Computed values

Zr3S2Se2Te2 (P3m1, trigonal) by LDA -> enthalpy of formation -1.30 eV per atom
MoWAu10 (C2/m, monoclinic) by r2SCAN+D3(BJ) -> enthalpy of formation 0.31 eV per atom
YZrZn6 (P-6m2, hexagonal) by PBEsol -> enthalpy of formation -0.30 eV per atom
BeCd2ZnSe4 (R3m, rhombohedral) by LAK (remark: doubtful: it includes the strain energy of another functional's geometry) -> enthalpy of formation -0.75 eV per atom
NaLi2N9 (C2/m, monoclinic) by PET-OMAD-S (machine-learned potential) -> enthalpy of formation -0.23 eV per atom
Ti2RuCu (P4/mmm) by SevenNet-0 (machine-learned potential) -> enthalpy of formation -0.43 eV per atom
Ag2InAuSn2 (P-4m2) by BLYP -> enthalpy of formation 0.02 eV per atom
SrGe3Si (I4mm) by PBEsol+D3(BJ) -> enthalpy of formation -0.28 eV per atom
Hf2Au3Cu (P4mm) by HSE06 (remark: doubtful: it includes the strain energy of another functional's geometry) -> enthalpy of formation -0.46 eV per atom
CaH4O2BrCl (Cm, monoclinic) by MACE-MPA-0 (machine-learned potential) (remark: doubtful) -> enthalpy of formation -1.62 eV per atom
BaSrSi (F-43m, cubic) by vdW-DF2 -> enthalpy of formation -0.37 eV per atom
LiGaS2 (I-42d, tetragonal) by rev-vdW-DF2 -> enthalpy of formation -1.15 eV per atom
HfNb3CN3 (P3m1) by HSE06 (remark: doubtful: it includes the strain energy of another functional's geometry) -> enthalpy of formation -1.20 eV per atom
Cu2VS4 (P-42m, tetragonal) by r2SCAN+D3(BJ) -> enthalpy of formation -0.64 eV per atom
NiCu2Sn (Amm2, orthorhombic) by LDA (remark: doubtful: it includes the strain energy of another functional's geometry) -> enthalpy of formation -0.03 eV per atom [experiment: NiCu2Sn (alloy, Fm-3m): formation enthalpy -56.39 kJ/mol (298 K, tin solution drop calorimetry)]
K2NiF4-type Rb2ZnF4 by HSE06 -> enthalpy of formation -2.72 eV per atom
ScZrRuIr (F-43m, cubic) by r2SCAN -> enthalpy of formation -0.94 eV per atom
MgV2Se4 (C2/m, monoclinic) by SOGGA -> enthalpy of formation -0.87 eV per atom
Co2NiRu5 (I4/mmm) by MS0 (remark: doubtful: it includes the strain energy of another functional's geometry) -> enthalpy of formation 0.17 eV per atom
Na2Li2SSe (P4mm, tetragonal) by PET-OMat-S (machine-learned potential) -> enthalpy of formation -1.20 eV per atom
HfTa3C4 (Pm-3m, cubic) by LDA -> enthalpy of formation -0.83 eV per atom
NaCO3 (R-3c) by LDA (remark: doubtful: it includes the strain energy of another functional's geometry) -> enthalpy of formation -1.53 eV per atom
HfTiNbGa (P4mm, tetragonal) by HSE06 -> enthalpy of formation -0.26 eV per atom
Sc2HfN3 (Immm, orthorhombic) by r2SCAN -> enthalpy of formation -2.18 eV per atom
SrMgAu2 (P4/mmm, tetragonal) by MS-B86bl -> enthalpy of formation -0.63 eV per atom
W3Mn (Fm-3m, cubic) by OFR2 -> enthalpy of formation 0.12 eV per atom
YPd2Ge2 (I4/mmm) by r2SCAN+rVV10 -> enthalpy of formation -0.87 eV per atom
MgZn3S2Se2 (C2) by PET-OMAD-S (machine-learned potential) -> enthalpy of formation -0.88 eV per atom
Nb4SeS3 (P-6m2, hexagonal) by r2SCAN -> enthalpy of formation -0.99 eV per atom
CrGa4 (Im-3m, cubic) by r2SCAN -> enthalpy of formation -0.11 eV per atom
AgBSnO4 (I-4, tetragonal) by PBEsol -> enthalpy of formation -1.51 eV per atom
MgAgSb (P63mc) by LAK (remark: doubtful: it includes the strain energy of another functional's geometry) -> enthalpy of formation -0.06 eV per atom